{"compound": "SiC", "space_group": "Imm2", "system": "+3% biaxial strain in the (001) plane", "method": "r2SCAN", "lowest q = 0 optical phonon frequency ν_opt (minus sign if imaginary) [1/cm]": 328.3}
{"compound": "Bi2Te3-type In2Te3", "space_group": "R-3m", "method": "optB88-vdW", "volume per atom [A^3/atom]": 32.5, "measured": "In2Te3 (F-43m): volume 35.18 Å³/atom (diffraction)"}
{"compound": "AlLiCs2Cl6", "space_group": "Fm-3m", "system": "+0.75% biaxial strain in the (111) plane", "method": "PBEsol", "volume per atom [A^3/atom]": 25.1}
{"compound": "orthorhombic perovskite InYO3", "system": "+1.5% shear strain between [001] and [010]", "method": "PBEsol", "low-frequency dielectric constant": 38.8, "measured": "unstrained InYO3 (hexagonal, P63cm): static permittivity 10 (298 K, impedance analysis)"}
{"compound": "α-Li2O", "system": "+0.8% biaxial strain in the (110) plane", "method": "r2SCAN", "low-frequency dielectric constant": 7.2, "measured": "unstrained Li2O (Fm-3m): static permittivity 8.1 (single crystal, 298 K)"}
{"compound": "In5AlNi2Ir4", "space_group": "I4/mmm", "method": "r2SCAN-L", "density of states within about 0.4 eV of the Fermi energy [states/eV per atom]": 0.350}
{"compound": "kesterite-type ZnCu2GeTe4", "system": "-2% uniaxial strain along [100]", "method": "r2SCAN", "calculated band gap [eV]": 0.00}
{"compound": "IrCuMg4", "space_group": "P4/mmm", "method": "vdW-DF-cx", "calculated band gap [eV]": 0.00}